PBE+D3(BJ) run on Pt4S3Se3Te2 (Pm), +1.5% uniaxial strain along [100] (remark: doubtful) finished: DOS near EF (about ±0.4 eV) = 0.254 states/eV per atom
vdW-DF-C09 run on Ti2WHfO8 (Pm), under biaxial strain of -0.5% in the (001) plane finished: strain energy = 0.400 meV/atom, average in-plane normal stress (+ tensile, − compressive) = -1.187 GPa
PBE+D3(BJ) run on 3R-indium(II) selenide finished: elastic tensor component C33 = 34.17 GPa, elastic tensor component C44 = 10.43 GPa, isotropic Poisson ratio (VRH) = 0.267; vs lab value: C33 = 36 GPa
DFT-r2SCAN run on rocksalt strontium monoselenide finished: atomic volume = 30.9 Å³ per atom; vs lab value: volume = 30.23 Å³/atom (diffraction)
PBE+D3(BJ) run on α-elemental tin finished: DOS near EF (about ±0.2 eV) = 0.063 states/eV per atom
DFT-PBE run on MgS (P63mc) finished: lowest zone-center optical phonon frequency (negative if imaginary) = 63.18 cm^-1
DFT-PBEsol run on ZnCdSSe (Pmm2), under biaxial strain of +2% in the (010) plane finished: atomic volume = 23.9 Å³ per atom
DFT-PBE run on Ag3Pt (Pm-3m) finished: DOS near EF (about ±0.2 eV) = 0.321 states/eV per atom, mean carrier speed at the Fermi energy = 8.839 10⁵ m/s, shear modulus (VRH average) = 34.53 GPa, Young's modulus (Voigt–Reuss–Hill average) = 94.68 GPa, elastic tensor component C11 = 148.3 GPa, elastic tensor component C12 = 109.5 GPa
r2SCAN0 run on Al6P3AsSb2 (Pm) finished: calculated direct gap Eg,dir = 2.223 eV
SCAN run on NiCoPd2 (P-6m2), using the Fe2CoNi cell parameters finished: magnetic moment per atom = 0.81 Bohr magnetons per atom
WC run on ordered Hf0.5Ti0.5Si2 (F222), +2% [001] uniaxial strain finished: DOS near EF (about ±0.2 eV) = 0.360 states/eV per atom
DFT-PBEsol run on alpha-PbO2-type tin(IV) oxide finished: incompressibility = 183 GPa; vs lab value: bulk modulus = 208 GPa (powder, X-ray diffraction in a diamond anvil cell)
DFT-PBE run on MgGeN2 (R-3m), +1% biaxial strain in the (0001) plane finished: calculated direct gap Eg,dir = 2.795 eV; vs lab value: MgGeN2 (Pna21): band gap = 4.28 eV (film, optical transmittance)
DFT (LDA) run on W3MoO12 (Cm) finished: calculated direct gap Eg,dir = 1.150 eV
DFT (LDA) run on Ga2InPAs2 (I-4m2) (remark: without LO-TO splitting) finished: highest-frequency Γ mode without LO–TO splitting = 344 cm^-1
PET-OMat-S (machine-learned potential) run on Pd2CuMn (Pmmm) (remark: not the ground state) finished: shear modulus (VRH average) = 48.63 GPa, Young's modulus (Voigt–Reuss–Hill average) = 130.7 GPa, isotropic Poisson ratio (VRH) = 0.343, longitudinal acoustic velocity (polycrystalline average) = 4.601 km/s, shear sound speed (polycrystalline) = 2.248 km/s, θD^el = 309.8 K
PBEsol+SOC run on GaIn2Sb3 (P3m1) (remark: doubtful) finished: DOS near EF (about ±0.2 eV) = 0.031 states/eV per atom
HSE06@PBE run on SiO2 (silicon(IV) oxide) (C2221), +1% [001] uniaxial strain finished: calculated direct gap Eg,dir = 7.500 eV; vs lab value: unstrained SiO2 (P42/mnm): optical gap = 8.75 eV (single crystal, 290 K, optical absorption threshold)
DFT-r2SCAN run on Ba2ZrTiO6 (Fm-3m) (remark: doubtful: it includes the strain energy of another functional's geometry) finished: energy relative to the P4mm phase = -1.97 meV/atom
DFT-PBE run on Ta2O5 (tantalum(V) oxide) (Pmm2) finished: atomic volume = 12.8 Å³ per atom; vs lab value: Ta2O5 (Pmmm): volume = 12.73 Å³/atom (diffraction)
DFT (LDA) run on MnPdOSe (Cm) finished: average Mn-site bond length (3 nearest neighbors) = 1.934 Å
PBE+U run on Mn4MgO9 (P4/n) finished: largest local spin magnetic moment μ_spin = 3.790 μ_B
MACE-MPA-0 (machine-learned potential) run on Cr3SnN (R-3m) finished: formation energy per atom = -0.14 eV/atom
DFT-PBE run on AuNaTe (P63/mmc), -0.5% [0001] uniaxial strain finished: strain energy = 0.093 meV/atom, uniaxial tensile stress (negative in compression) = -0.119 GPa